With r2SCANh, we obtain for BiPdO2Br in I4mm, #107 a theoretical minimum direct energy gap of 1.39 eV and a mass density of 7.65 g cm⁻³.
With HSE06 hybrid DFT, we obtain for NaGaH8 in I-4 a theoretical minimum direct energy gap of 6.78 eV.
With GGA-PBE, we obtain for Rb2Sn2O3 in R-3m a theoretical minimum direct energy gap of 1.24 eV.
Calculations on La2PdPtBi2 in I-42d with r2SCANh yield a theoretical minimum direct energy gap of 0.42 eV and a mass density of 10.02 g cm⁻³.
Calculations on Ba3Ag2C6S4 in R-3m, #166 with HSE06 hybrid DFT yield a theoretical minimum direct energy gap of 0.11 eV.
With HSE06 hybrid DFT, we obtain for lithium hexafluorophosphate (LiPF6) in R3, #146 a theoretical minimum direct energy gap of 10.76 eV.
With HSE06 hybrid DFT, we obtain for Na2CaHfF8 in I-4, #82 a theoretical minimum direct energy gap of 9.38 eV.
Calculations on Li2MnSnSe4 in Pmn21, #31 with r2SCAN+rVV10 yield a theoretical minimum direct energy gap of 1.70 eV.
Calculations on Cs3CuCoO5 in C2/m, #12 with GGA-PBEsol yield a theoretical minimum direct energy gap of 1.22 eV.
With r2SCAN meta-GGA, we obtain for NaPH2 in Cmcm a theoretical minimum direct energy gap of 2.05 eV.
Calculations on CsAgF2 in P4/mmm, #123 with r2SCAN meta-GGA yield a theoretical minimum direct energy gap of 3.91 eV.
Calculations on Lu2CI2 in P3m1, #156 with HSE06 hybrid DFT yield a theoretical minimum direct energy gap of 1.73 eV.
Calculations on GeNBr in Pca21 with rev-vdW-DF2 yield a theoretical minimum direct energy gap of 2.34 eV.
With GGA-PBE, we obtain for Lu2CdS4 thiospinel a theoretical minimum direct energy gap of 1.13 eV. Measurements on it find a band gap of 2.5 eV (powder, 300 K, optical).
Calculations on LiCuTa2O6 in R3, #146 with r2SCAN meta-GGA yield a theoretical minimum direct energy gap of 1.35 eV.
Calculations on ordered HgGe0.5Si0.5O3 in Pmn21, #31 with HSE06 hybrid DFT yield a theoretical minimum direct energy gap of 4.05 eV.
With r2SCANh, we obtain for Ba2AlSbO6 in P-3m1, #164 a theoretical minimum direct energy gap of 5.22 eV, a mass density of 5.85 g cm⁻³ and an E_hull (compound itself excluded from the hull) of 98 meV per atom.
Calculations on sodium germanide (NaGe) in C2/c, #15 with HSE06 hybrid DFT yield a theoretical minimum direct energy gap of 1.32 eV.
With HSE06 hybrid DFT, we obtain for NaTlI2 in I4/mcm a theoretical minimum direct energy gap of 2.39 eV.
With HSEsol, we obtain for Cs2AuCl4 in Cmmm a theoretical minimum direct energy gap of 1.46 eV, a theoretical E_g^SOC of 1.40 eV, a mass density of 4.23 g cm⁻³ and an E_hull (compound itself excluded from the hull) of 27 meV per atom.
Calculations on NaScSe2 in Fd-3m, #227 with GGA-PBE yield a theoretical minimum direct energy gap of 1.23 eV.
Calculations on CsZnIrF6 in Imma, #74 with HSE06 hybrid DFT yield a theoretical minimum direct energy gap of 3.75 eV.
Calculations on Li3PS4 in Cmc21 with HSE06 hybrid DFT yield a theoretical minimum direct energy gap of 3.93 eV.
With HSEsol, we obtain for RbNa2As in Pmmn a theoretical minimum direct energy gap of 0.61 eV, a mass density of 2.77 g cm⁻³ and an E_hull (compound itself excluded from the hull) of 10 meV per atom.